DFT results

Bi2Sb4O8S [P-1]
functional: HSE06
theoretical energy band gap: 3.01 eV

ZrTaIr2 [Pm, No. 6]
functional: r2SCAN
theoretical energy band gap: 0.00 eV

CuAl2-type Ta2Ni [I4/mcm], +1.5% biaxial strain in the (001) plane
functional: HSE06
theoretical energy band gap: 0.00 eV
measured: unstrained Ta2Ni (C16, I4/mcm): band gap 0 eV (a metal, no gap)

Ba2HfTaO6 [Fm-3m, No. 225]
functional: HSE06
theoretical energy band gap: 0.00 eV

ZrMo2O8 [C2/c], -1% uniaxial strain along [100]
functional: GW (G0W0@r²SCAN)
theoretical energy band gap: 4.60 eV

Al4Si4AsP3 [Cm, No. 8]
functional: evGW0@r²SCAN
theoretical energy band gap: 1.68 eV

CaPtH2 [R-3m, No. 166]
functional: WC
theoretical energy band gap: 0.75 eV

InAu2Sb [Pm]
functional: HSEsol+SOC
remark: doubtful: it relaxed to a cell whose proportions differ from the given one's by over 8%
theoretical energy band gap: 0.00 eV

GaAl4N5 [R3m], at 4 GPa
functional: HSE06
theoretical energy band gap: 4.12 eV

Sr2ZnO2Cl2 [I4/mmm, No. 139]
functional: HSE06
theoretical energy band gap: 3.35 eV
measured: band gap 3.66 eV (powder, 295 K, diffuse reflectance)

ilmenite-type zinc metasilicate, -0.75% uniaxial strain along [1-100]
functional: HSE06
theoretical energy band gap: 5.95 eV

Li2SnGeS4 [Cm, No. 8]
functional: PBEsol
theoretical energy band gap: 1.73 eV

diamond (carbon), +1.5% shear strain between [110] and [001]
functional: PBEsol
theoretical energy band gap: 3.98 eV
measured: unstrained C (diamond, Fd-3m): band gap 5.5 eV (300 K)

FrPtH2 [Cmcm, No. 63]
functional: HISS
theoretical energy band gap: 0.00 eV

Ta3HfW2 [P4/mmm, No. 123]
functional: HSE06
theoretical energy band gap: 0.00 eV

thionyl fluoride (SOF2) [P1, No. 1]
functional: HSE06+D3(BJ)
theoretical energy band gap: 7.04 eV